Formula; Symmetry; Case; Functional; Remark; Result; measured
Hf3Zn; Pmm2; -; PBE; -; lowest optical phonon frequency at Γ (imaginary shown as negative) 54.60 cm⁻¹; -
TlScS₂; P6₃/mmc, #194; (101̄0) biaxial strain, ε = +1%; HSE06; -; calculated direct band gap 2.731 eV; -
Ti₂ScRbO₆; I4̄2m, #121; at 10 gigapascals; r2SCAN; -; "lattice parameter a 5.276 Å; cell parameter along the c axis 7.787 Å; density ρ 4.935 g cm⁻³; nearest-neighbor distance averaged over all atoms 2.038 Å; shortest bond length from O to its first coordination sphere 1.947 Å; first-shell O bond distance (max.) 2.129 Å"; -
Ni₃Ru; Pmmn, #59; +3.38% [001]/[100] shear strain; LDA (VWN); -; DOS within ~0.2 eV of EF 1.789 states/eV per atom; -
NbSiC₂; P3m1, #156; -; MACE-MPA-0 (machine-learned potential); without LO-TO splitting; maximum zone-center phonon frequency (no LO-TO splitting) 762 cm⁻¹; -
TaGe; F4̄3m, #216; -; PBE; without LO-TO splitting; maximum zone-center phonon frequency (no LO-TO splitting) 234 cm⁻¹; -
cubic boron arsenide; F4̄3m, #216; -; PET-OMAD-S (machine-learned potential); -; "isotropic shear modulus μ (Hill approximation) 107.7 GPa; Hill Young's modulus EH 254.7 GPa; stiffness matrix element C11 243.3 GPa; stiffness matrix element C12 78.90 GPa; stiffness matrix element C44 129.1 GPa; Poisson's ratio from the Hill-averaged bulk and shear moduli 0.182"; shear modulus = 128 GPa (zinc blende, single crystal, from measured elastic constants), Young's modulus = 388 GPa (cubic, single crystal), C11 = 285 GPa (cubic, single crystal, 298 K), C12 = 79.5 GPa (zinc blende, single crystal, from C11 and literature bulk modulus), C44 = 149 GPa (cubic, single crystal, 298 K), Poisson's ratio = 0.22 (cubic)
CoPdOSe; R3m, #160; -; PBE; -; "DOS within ~0.2 eV of EF 0.707 states/eV per atom; Fermi velocity averaged over the Fermi surface 1.932 10⁵ m/s"; -
ordered In₀.₅Ga₀.₂₅Al₀.₂₅Sb; Pmm2, #25; (001) biaxial strain, ε = +1%; revTPSS; -; calculated band gap Eg 0.26 eV; -
CsRbPb2Sn2O7; P3; +1% uniaxial strain along [1-100]; PBEsol; doubtful: the cells may differ in a second way, such as a distortion that only some of them made, so their differences needn't come from the stated change; "cell parameter along the c axis 8.617 Å; density ρ 5.701 g cm⁻³; nearest-neighbor distance averaged over all atoms 2.153 Å; shortest bond length from Sn to its first coordination sphere 1.952 Å; first-shell Sn bond distance (max.) 1.977 Å; mean lateral strain ε_lat -0.623 %"; -
Hf5S2Se8; P-3m1; P-3m1 order with 10% unlike pairs; PBE+D3(BJ); -; V/N 23.7 Å^3/atom; -
Co2PdPtCu4; P4mm; +1.5% biaxial strain in the (001) plane, other dimensions held; PBE; -; "nearest-neighbor distance averaged over all atoms 2.577 Å; shortest bond length from Pt to its first coordination sphere 2.618 Å; first-shell Pt bond distance (max.) 2.723 Å"; -
AgSrSBr; P4/nmm, #129; -; LAK; -; conduction-band effective mass 0.37 m_0; -
ReWO₆; P4/mmm, #123; (110) biaxial strain, ε = +3%; PET-MAD-S 1.6 (machine-learned potential); -; V/N 13.9 Å^3/atom; -
ZrTi3O8; P2/m; -; HSE06; -; calculated band gap Eg 3.60 eV; -
Ti3W3Al2C4; P3m1; -; MACE-MPA-0 (machine-learned potential); -; bulk modulus B 235 GPa; -
Ni₂Pt₃Fe; P2/m, #10; (001) biaxial strain, ε = +1.6%; PBEsol; -; V/N 13.3 Å^3/atom; -
ordered AlP₀.₅As₀.₅; Pmn2₁, #31; (001) biaxial strain, ε = +1.6%; HSE06; -; calculated band gap Eg 2.30 eV; -
MgLaCrO4; P4/nmm; -; r2SCAN; -; magnetic moment per atom 0.00 Bohr magnetons per atom; -
ordered Sc₀.₇₅Ga₀.₂₅N; R3̄m, #166; using the Sc₃InN₄ cell parameters; PBE0; -; calculated direct band gap 3.472 eV; -
cubic strontium stannate; -; -; WC; -; V/N 13.7 Å^3/atom; SrSnO3 (Pnma): volume = 13.07 Å³/atom (diffraction)
CsZn2Al2; I4/mmm; -; LDA; -; lowest optical phonon frequency at Γ (imaginary shown as negative) -30.67 cm⁻¹; -
SnSe2; -; sheet; r2SCAN; -; ionization energy 6.36 eV; -
ZnCd₄MgS₆; P3m1, #156; (101̄0) biaxial strain, ε = -1.2%; GLLB-SC; -; harmonic average of the effective mass of holes over crystal directions 0.581 m_0; -